formula, space group, system, theory, volume per atom [Å³/atom], measured
Sc₅Si₂Sb₂, No. 64, -, r2SCAN+rVV10, 21.3, -
AlNb₂C MAX phase, -, -, DFT (r2SCAN), 14.6, -
ZnRhLa₂, No. 38, -, DFT (r2SCAN), 25.7, -
Pt₃W₅, No. 65, -, DFT (r2SCAN), 15.4, -
HgMg₃Te₄, No. 215, -, hybrid DFT (HSE06), 34.1, -
SnGe₃O₈, No. 71, -, DFT (r2SCAN), 10.0, -
Hg₅Gd, No. 189, -, DFT (r2SCAN), 24.1, -
Pt₅S₄, No. 14, -, r2SCAN+rVV10, 16.7, -
15R-ZnS, No. 160, -, r2SCAN+rVV10, 19.4, "volume = 19.85 Å³/atom (15-layer polytype, diffraction)"
Pb₄Li₁₅, No. 220, -, DFT (r2SCAN), 19.4, -
W₈Cu₄Bi₃LuO₃₂, No. 2, -, hybrid DFT (HSE06), 13.3, -
Ag₈Al₇O₁₆As, No. 1, -, r2SCANh, 12.7, -
IrIn₂₄As₇Se₄₈, No. 1, -, r2SCAN+rVV10, 27.3, -
Re₃Ti, No. 71, -, DFT (r2SCAN), 14.8, -
MgCu₂GeSe₄, No. 121, -, hybrid DFT (HSE06), 22.9, -
Cu₁₆Mg₆Si₇, No. 225, -, DFT (r2SCAN), 13.4, volume = 13.63 Å³/atom (diffraction)
La₃TlO₆, No. 206, -, hybrid DFT (HSE06), 17.4, -
AgDyTe₂, No. 113, -, r2SCAN+rVV10, 29.0, -
CuHg2AlTe4, I-42m, -, DFT (r2SCAN), 31.1, -
ZrPb₂S₄, No. 55, -, r2SCAN+rVV10, 24.7, -
HgZn4S5, I-4, -, r2SCAN+rVV10, 20.4, -
Ca8Bi5Te, I-4, -, r2SCAN+rVV10, 31.3, -
Y₁₆Si₁₂S, No. 1, no spin, DFT (r2SCAN), 24.0, -
W₃Nb₅, No. 160, -, DFT (r2SCAN), 17.0, -